compound	symmetry	method	remark	result	expt.
H1 Na1 Se1	P4/nmm, tetragonal	N12	doubtful: it includes the strain energy of another functional's geometry	heat of formation -0.47 eV atom⁻¹	H1 Na1 Se1 (II, R-3m): formation enthalpy = -27.8 kcal/mol
CuScS2	I-42d	DFT-r2SCAN	-	atomic volume 20.9 Å³ per atom	CuScS2 (P3m1): volume = 18.40 Å³/atom (diffraction)